Computed values

1. lutetium aluminum nitride (LuAlN2) (R-3m, rhombohedral): HSEsol volume 10.6 Å³ per atom
2. lithium manganese nitride (LiMn2N2) (Pc, monoclinic): r2SCAN volume 10.2 Å³ per atom
3. Ac2Pt3Si (P6/mmm): r2SCAN volume 24.2 Å³ per atom
4. bismuth tin telluride (Bi2Sn2Te5) (P3m1, trigonal): r²SCAN+rVV10 magnetic moment 0.00 μB per atom
5. lead bismuth selenide (PbBi2Se4) (R-3m, rhombohedral): G0W0 with spin-orbit coupling calculated band gap 0.30 eV; vs measured: band gap 0.32 eV
6. potassium rhenium nitride (K2ReN3) (Cmc2_1, orthorhombic): PBE formation energy -0.32 eV per atom
7. B2 OsSi: r2SCAN density 14.33 g/cm³, cohesive energy 6.74 eV/atom, states at Fermi level 0.131 per eV per atom; vs measured: density 13.98 g/cm³ (CsCl type)
8. NbBi2 intermetallic (C2/m, monoclinic): r2SCAN volume 25.4 Å³ per atom
9. LuCrO4 (I41/amd): r²SCAN+U swelling on filling with Li 6.1 %, mean voltage on filling with Li 2.75 V, mean binding energy of Li in the voids 2.75 eV per atom, Li atoms taken up per formula unit 1, energy above rivals once filled with Li 102 meV per atom
10. silver manganese fluoride (AgMn2F5) (Imm2, orthorhombic): r²SCAN+U volume 13.4 Å³ per atom
11. rubidium lead tin oxide (Rb2PbSnO3) (R3m, rhombohedral): r²SCAN+rVV10 volume 23.2 Å³ per atom
12. scheelite-type RbTcO4: HSE06 calculated least direct gap 4.93 eV
13. hafnium titanium carbide (HfTi8C) (R3m, rhombohedral): r2SCAN calculated band gap 0.00 eV
14. dolomite-type MnSn(BO3)2: r2SCAN largest atomic moment 4.29 μB, magnetisation 0.00 T, lead of parallel spins over the best other order -2 meV per magnetic atom; vs measured: saturation moment per atom 0.502 μB (powder, in a saturating field, 1.8 K, saturation magnetization in fields up to 14 T)
15. Cs3Li2Cl5 (P-4m2): r²SCAN+rVV10 volume 28.4 Å³ per atom
16. rubidium mercury oxide (Rb2Hg3O4) (Ibam, orthorhombic): r2SCAN formation energy -0.78 eV per atom